In experiments on unstrained NaMnAs (P4/nmm), the ordered moment is 4.01 μB (powder, for Mn, 14 K, neutron diffraction). Within DFT (PBE), NaMnAs in P4/nmm (-1.2% isotropic strain within the (110) plane) is found to have a maximum local spin moment of 3.250 μB.
GeZnO2 in P3m1 was studied in SevenNet-0 (machine-learned potential), where its lowest zone-center optical phonon frequency (negative if imaginary) equals 44.16 cm⁻¹.
Ni3Au3Sn2 in Pm was studied in DFT (r2SCAN), where its electronic density of states near the Fermi level (within about 0.2 eV) equals 0.480 states/eV per atom.
scandium thiophosphate (ScPS4) in I-4 was studied in PET-OMAD-S+D3(BJ) (machine-learned potential) (remark: doubtful: the cell is unstable against strain in DFT), where its elastic tensor component C11 equals 68.48 GPa, its elastic tensor component C12 equals 23.31 GPa, its elastic tensor component C13 equals 19.80 GPa, its elastic tensor component C33 equals 26.33 GPa and its elastic tensor component C44 equals 19.04 GPa.
Ag3Ga in Pm-3m was studied in SevenNet-0 (machine-learned potential), where its V/N equals 17.6 Å³/atom.
Ba3Zr2SnO9 in P4/mmm was studied in MACE-MPA-0 (machine-learned potential), where its lowest zone-center optical phonon frequency (negative if imaginary) equals 66.67 cm⁻¹.
Within PBE+U, CsKMnF4 in P4/mmm is found to have a V/N of 19.2 Å³/atom.
Within DFT (LDA), delta-molybdenum mononitride in P6_3mc is found to have an electronic density of states near the Fermi level (within about 0.4 eV) of 0.410 states/eV per atom.
Within AM05, 2H-copper indium oxide in P6_3/mmc (+1% [0001] uniaxial strain) is found to have a calculated E_g (direct) of 0.689 eV.
Within DFT (r2SCAN), ordered Si0.5Ge0.25Sn0.25 in P3m1 (-1.5% isotropic strain within the (0001) plane) (remark: doubtful: the gap is so narrow that the bands may be crossed or inverted) is found to have a calculated E_g (direct) of 0.129 eV.
ordered HfS0.5SeTe0.5 in Cm was studied in PBE+D3(BJ), where its heat of formation equals -1.29 eV per atom.
Within DFT (LDA), SnGe5Se2Te4 in Cm (+2% uniaxial strain along [001], other dimensions held) is found to have a calculated E_g (direct) of 0.390 eV.
BaMnSb2 in I4/mmm (at 1.5 GPa) was studied in DFT (PBE), where its total magnetic moment per atom equals 0.00 μB per atom.
Within DFT (PBEsol), MnFe3 in R-3m (-0.5% isotropic strain within the (11-20) plane) is found to have a total magnetic moment per atom of 1.76 μB per atom.
ordered In0.5Ga0.5P in P3m1 was studied in DFT (PBEsol), where its elastic tensor component C33 equals 159.1 GPa, its elastic tensor component C44 equals 32.52 GPa, its Poisson's ratio from the Hill-averaged bulk and shear moduli equals 0.271, its Vickers hardness H_V from an empirical formula equals 5.945 GPa, its polycrystalline P-wave velocity equals 5.274 km/s and its transverse elastic wave velocity in the polycrystal equals 2.954 km/s.
Within DFT (LDA), Mg2Co3Ni3C2 in Pmmm is found to have a V/N of 10.2 Å³/atom.
As measured, Si (Fd-3m) has a Poisson's ratio of 0.23 (substrate, approximate), a microindentation hardness of 11.27 GPa and a longitudinal speed of sound of 8600 m/s. As measured, Si (diamond, Fd-3m) has a transverse speed of sound of 5845 m/s (298 K). As measured, Si (phase not stated) has a Debye temperature of 645 K (listed as high-temperature value). Within PET-OMat-S (machine-learned potential), 4H-silicon is found to have an elastic tensor component C44 of 57.95 GPa, a Poisson's ratio from the Hill-averaged bulk and shear moduli of 0.213, a Vickers hardness H_V from an empirical formula of 9.660 GPa, a polycrystalline P-wave velocity of 8.762 km/s, a transverse elastic wave velocity in the polycrystal of 5.293 km/s and a Debye temperature from elastic wave velocities of 637.3 K.
Ge3Sc2Se3Te3 in C2/m (under 0.5 GPa pressure) was studied in DFT (PBE), where its V/N equals 26.0 Å³/atom.
Al3As2Sb in P3m1 was studied in DFT (LDA), where its V/N equals 24.3 Å³/atom.
Experimentally, ZrO2 (monoclinic, P21/c) has a highest zone-centre phonon of 757 cm⁻¹ (highest Raman-active mode, Raman spectroscopy). Within MACE-MPA-0 (machine-learned potential), rutile-type ZrO2 in P42/mnm (remark: without LO-TO splitting) is found to have a maximum zone-center phonon frequency (no LO-TO splitting) of 721 cm⁻¹.
Within SevenNet-0 (machine-learned potential), IrPtAl2 in P4/mmm (+1% isotropic strain within the (001) plane) is found to have a V/N of 14.2 Å³/atom.
Within optB88-vdW, ordered HfS1.5Te0.5 in P3m1 is found to have an electronic density of states near the Fermi level (within about 0.2 eV) of 0.178 states/eV per atom.
Within DFT (PBEsol), ordered PtRuGe0.5Si0.5 in R3m is found to have a heat of formation of -0.32 eV per atom.
Within HSE06@PBE, Ba2Ta2O7 in Imma (+1.5% isotropic strain within the (010) plane) is found to have a calculated E_g of 4.80 eV.